DFT results

compound & space group & theory & remark & result & experimental value \\
\hline
Li$_{2}$Mn$_{2}$O$_{3}$ & I4/mmm, No. 139 & r2SCAN & - & enthalpy of formation -1.85 eV atom⁻¹ & - \\
Be2(CO3)F2 & Cmm2 & DD-r2SCANH & - & computed E$_{g}$ 11.65 eV & - \\
CuO$_{6}$P$_{2}$ & C2, No. 5 & r2SCAN & - & volume per atom 12.8 Å³/atom & CuO6P2 (C2/c): volume 11.86 Å³/atom (diffraction) \\
AuBi$_{2}$NdO$_{4}$ & P4/mmm, No. 123 & HSE06 & 4f levels left out & computed direct band gap 1.26 eV & - \\